η-Mo3Mn3C
functional: r2SCAN
maximum atomic magnetic moment μ_max: 3.10 μ_B
Js: 0.37 T
unsigned degree of spin polarisation at EF: 14 %

Zn7TiTa8O28 in P1
functional: r2SCAN
remark: the magnetic order is undecided
maximum atomic magnetic moment μ_max: 0.88 μ_B
Js: 0.04 T
energy of the lowest non-ferromagnetic order relative to the ferromagnetic state: 0.0 meV per magnetic atom

K7Ca8Bi8CrCl48 in P1
functional: HSEsol
remark: the magnetic order is undecided
maximum atomic magnetic moment μ_max: 4.15 μ_B
Js: 0.03 T

VReOF5·4H2O in P21
functional: r2SCAN+U+rVV10
maximum atomic magnetic moment μ_max: 1.60 μ_B
Js: 0.00 T
energy of the lowest non-ferromagnetic order relative to the ferromagnetic state: -1 meV per magnetic atom

Mn2CoGe in Imm2
functional: r2SCAN
maximum atomic magnetic moment μ_max: 3.50 μ_B
Js: 0.00 T
unsigned degree of spin polarisation at EF: 0.00 %
energy of the lowest non-ferromagnetic order relative to the ferromagnetic state: -43 meV per magnetic atom
experiment: Mn2CoGe (F-43m): saturation moment per atom 0.7475 μB (polycrystal, 5 K, SQUID)

TbFeAl in Amm2
functional: r2SCAN
remark: 4f moments left out
maximum atomic magnetic moment μ_max: 2.76 μ_B
Js: 0.00 T
unsigned degree of spin polarisation at EF: 0.00 %
energy of the lowest non-ferromagnetic order relative to the ferromagnetic state: -63 meV per magnetic atom
experiment: TbFeAl (MgZn2 type, P63/mmc): saturation moment per atom 2.15 μB

GdAg2 in I4/mmm
functional: r2SCAN
maximum atomic magnetic moment μ_max: 7.14 μ_B
Js: 0.00 T
unsigned degree of spin polarisation at EF: 0.00 %
energy of the lowest non-ferromagnetic order relative to the ferromagnetic state: -14 meV per magnetic atom

UMoC2 in Pnma
functional: r2SCAN
maximum atomic magnetic moment μ_max: 0.95 μ_B
Js: 0.00 T
unsigned degree of spin polarisation at EF: 0.00 %
energy of the lowest non-ferromagnetic order relative to the ferromagnetic state: -5 meV per magnetic atom